Calculated properties

GaP (R-3m) was studied in DFT-PBE, where its second-order elastic constant C33 equals 174.8 GPa, its second-order elastic constant C44 equals 44.26 GPa, its ν_VRH equals 0.209, its empirical Vickers hardness estimate equals 7.539 GPa, its isotropic aggregate VP equals 5.840 km/s and its S-wave velocity of the polycrystalline material equals 3.543 km/s. When GaP (F-43m) is measured, the Poisson's ratio is 0.31 (single crystal), the Knoop hardness is 9.5 GPa, the longitudinal speed of sound is 6.32 km/s (298 K) and the transverse speed of sound is 3.75 km/s.
PbGeSSe (R3m, No. 160) was studied in DFT-PBEsol, where its second-order elastic constant C33 equals 67.79 GPa, its second-order elastic constant C44 equals 19.80 GPa, its ν_VRH equals 0.297, its isotropic aggregate VP equals 3.456 km/s, its S-wave velocity of the polycrystalline material equals 1.856 km/s and its θD from the mean sound velocity equals 215.0 K.
Within DFT (LDA), the cesium rubidium tantalum oxide Cs2RbTaO8 (I-42m, No. 121) is found to have a second-order elastic constant C33 of 58.71 GPa and a second-order elastic constant C44 of 10.02 GPa.
Within DFT-PBE, delafossite silver aluminum oxide (R-3m, No. 166) is found to have a second-order elastic constant C33 of 446.5 GPa, a second-order elastic constant C44 of 17.99 GPa and a ν_VRH of 0.328.
MoSn2 intermetallic (P6222, No. 180) (in the unit cell of MoPb2) was studied in DFT-r2SCAN, where its second-order elastic constant C33 equals 177.1 GPa, its second-order elastic constant C44 equals 53.10 GPa, its ν_VRH equals 0.225, its isotropic aggregate VP equals 3.893 km/s, its S-wave velocity of the polycrystalline material equals 2.318 km/s and its θD from the mean sound velocity equals 272.4 K.
the barium strontium oxide Ba2SrO3 (P-3m1, No. 164) was studied in DFT-PBE, where its second-order elastic constant C33 equals 129.4 GPa and its second-order elastic constant C44 equals 43.08 GPa.
Within DFT-PBEsol, BaNa2NBr (P4/mmm, No. 123) is found to have a second-order elastic constant C33 of 71.03 GPa and a second-order elastic constant C44 of 17.31 GPa.
Within GFN1-xTB (tight binding), Ti2S3Se (P3m1) (remark: doubtful: it relaxed to a cell whose proportions differ from the given one's by over 8%) is found to have a second-order elastic constant C33 of 74.00 GPa and a second-order elastic constant C44 of 0.99 GPa.
Zr3CN (R3c, No. 161) was studied in DFT (LDA), where its second-order elastic constant C33 equals 362.2 GPa, its second-order elastic constant C44 equals 109.1 GPa, its ν_VRH equals 0.287, its isotropic aggregate VP equals 7.040 km/s, its S-wave velocity of the polycrystalline material equals 3.845 km/s and its θD from the mean sound velocity equals 525.1 K.
Within optB88-vdW, SiSn (R-3m, No. 166) is found to have a second-order elastic constant C33 of 111.7 GPa and a second-order elastic constant C44 of 31.48 GPa.
Within DFT-PBEsol, Ru4GeSi3 (R3, No. 146) is found to have a second-order elastic constant C33 of 399.6 GPa, a second-order elastic constant C44 of 96.10 GPa, a ν_VRH of 0.296, an isotropic aggregate VP of 6.400 km/s, a S-wave velocity of the polycrystalline material of 3.447 km/s and a θD from the mean sound velocity of 484.8 K.
CrB2 (P63/mmc) was studied in r2SCAN+rVV10, where its second-order elastic constant C33 equals 723.1 GPa, its second-order elastic constant C44 equals 251.0 GPa, its ν_VRH equals 0.166, its isotropic aggregate VP equals 11.05 km/s, its S-wave velocity of the polycrystalline material equals 6.992 km/s and its θD from the mean sound velocity equals 1159 K. When CrB2 (P6/mmm) is measured, the Poisson's ratio is 0.206 (single crystal, 300 K, rectangular parallelepiped resonance) and the Debye temperature is 570 K (calorimetric, low temperature, acoustic modes only convention, low-temperature heat capacity).
Within DFT-PBE, the tin silicide SnSi3 (P-4m2, No. 115) is found to have a second-order elastic constant C33 of 117.8 GPa and a second-order elastic constant C44 of 55.96 GPa.
BAl2N3 (P3m1, No. 156) was studied in DFT-PBEsol, where its second-order elastic constant C33 equals 583.9 GPa, its second-order elastic constant C44 equals 106.8 GPa, its ν_VRH equals 0.292, its empirical Vickers hardness estimate equals 16.87 GPa, its isotropic aggregate VP equals 10.75 km/s and its S-wave velocity of the polycrystalline material equals 5.827 km/s.
Within DFT-r2SCAN, RuO2 (ruthenium(IV) oxide) (P42/mnm, No. 136) is found to have a second-order elastic constant C33 of 581.4 GPa, a second-order elastic constant C44 of 122.4 GPa and a ν_VRH of 0.335.
Within DFT-r2SCAN, GaSrGeH (P3m1, No. 156) is found to have a second-order elastic constant C33 of 71.57 GPa, a second-order elastic constant C44 of 40.56 GPa, a ν_VRH of 0.182, an isotropic aggregate VP of 4.724 km/s, a S-wave velocity of the polycrystalline material of 2.945 km/s and a θD from the mean sound velocity of 360.2 K.
Within DFT-r2SCAN, the gallium aluminum nitride GaAlN2 (P4/mmm, No. 123) is found to have a second-order elastic constant C33 of 409.8 GPa and a second-order elastic constant C44 of 277.1 GPa.
Within DFT-PBEsol, Sn2NaAsBr2 (P-6m2, No. 187) is found to have a second-order elastic constant C33 of 75.37 GPa, a second-order elastic constant C44 of 14.08 GPa, a ν_VRH of 0.318, an isotropic aggregate VP of 3.201 km/s, a S-wave velocity of the polycrystalline material of 1.652 km/s and a θD from the mean sound velocity of 182.4 K.
Pb2SSe (R-3m, No. 166) was studied in DFT (LDA), where its second-order elastic constant C33 equals 89.90 GPa, its second-order elastic constant C44 equals 55.40 GPa, its ν_VRH equals 0.259, its isotropic aggregate VP equals 3.595 km/s, its S-wave velocity of the polycrystalline material equals 2.051 km/s and its θD from the mean sound velocity equals 229.8 K.
Within DFT-r2SCAN, Sn3N4 (tin(IV) nitride) (P31c, No. 159) is found to have a second-order elastic constant C33 of 200.0 GPa and a second-order elastic constant C44 of 46.14 GPa.
Within DFT-PBEsol, Ni4AgCuSn2 intermetallic (P4/mmm, No. 123) is found to have a second-order elastic constant C33 of 170.3 GPa, a second-order elastic constant C44 of 95.97 GPa, a ν_VRH of 0.391, an isotropic aggregate VP of 4.664 km/s, a S-wave velocity of the polycrystalline material of 1.973 km/s and a θD from the mean sound velocity of 279.1 K.
GaPb2SbO6 (P4/mmm, No. 123) was studied in DFT-r2SCAN, where its second-order elastic constant C33 equals 253.3 GPa, its second-order elastic constant C44 equals 92.42 GPa, its ν_VRH equals 0.263, its isotropic aggregate VP equals 5.656 km/s, its S-wave velocity of the polycrystalline material equals 3.207 km/s and its θD from the mean sound velocity equals 457.1 K.
KSnAs (P63mc) was studied in DFT-PBEsol, where its second-order elastic constant C33 equals 39.90 GPa, its second-order elastic constant C44 equals 15.73 GPa, its ν_VRH equals 0.245, its isotropic aggregate VP equals 3.475 km/s, its S-wave velocity of the polycrystalline material equals 2.019 km/s and its θD from the mean sound velocity equals 212.5 K.
1T-HfS2 (P-3m1) was studied in rev-vdW-DF2, where its second-order elastic constant C33 equals 46.77 GPa and its second-order elastic constant C44 equals 12.86 GPa.